PBEsol gives strontium calcium oxide (Sr$_{4}$CaO$_{5}$) in I4/m, no. 87 a stiffness matrix element C13 of 49.53 GPa, a stiffness matrix element C33 of 190.5 GPa, a stiffness matrix element C44 of 57.36 GPa, a Voigt-Reuss-Hill Poisson ratio ν$_{VRH}$ of 0.235, a polycrystalline longitudinal sound velocity of 6.128 km/s and an aggregate shear-wave velocity V$_{S}$ of 3.608 km/s. EAM (force field) gives the Ti-Pd compound TiPd$_{7}$ in P$\bar{6}$m2, no. 187 an incompressibility of 169 GPa. PBEsol predicts that calcium niobium bismuth oxide (Ca$_{2}$NbBiO$_{6}$) in R3, no. 146 has a direction-averaged hole mass m$_{h}$ (harmonic mean) of 1.257 m_0 and a median of the optical transition energies of 6.018 eV. v2-sregTM gives the Co-Pt-Ni compound Co$_{2}$PtNi$_{9}$ in P4/mmm, no. 123 a calculated band-gap energy of 0.00 eV. vdW-DF2 gives orthorhombic GeS in Pnma a volume of 25.5 Å³/atom. In the lab, it shows a volume of 20.54 Å³/atom (diffraction). optPBE-vdW gives zirconium cobalt silicide (ZrCoSi) in Pnma, no. 62 (+1.2% equibiaxial strain in (010)) a DOS within ~0.4 eV of E$_{F}$ of 0.755 states/eV per atom, a ΔE vs. the undeformed cell of 3.531 meV atom⁻¹ and an average in-plane stress (σ$_{xx}$ + σ$_{yy}$)/2 (tensile > 0) of 3.124 GPa. PET-OMat-S (machine-learned potential) predicts that Mn3Pt in Pm-3n (remark: not the ground state) has a volume of 13.6 Å³/atom. Experimentally, Mn3Pt (Pm-3m) has a volume of 14.08 Å³/atom (diffraction). r2SCAN gives BaPbSn2O6 in Amm2 (+1% biaxial strain in the (001) plane) a longest center-to-vertex distance in the Ba coordination polyhedron of 3.121 Å and a strain perpendicular to the (001) plane of -0.774 %.